DFT results

Formula & Symmetry & Case & experiment & Theory & net magnetization [Bohr magnetons per atom] \\
\hline
Al6CaEu2Ge6 & P-31m, trigonal & (0001) biaxial strain, ε = -3% & - & r²SCAN & 0.93 \\
CrNaSe2 & P-3m1, trigonal & - & CrNaSe2 (R-3m): saturation moment per atom = 0.75 μB (single crystal, in a saturating field, 2 K, SQUID magnetometry) & DSH & 0.75 \\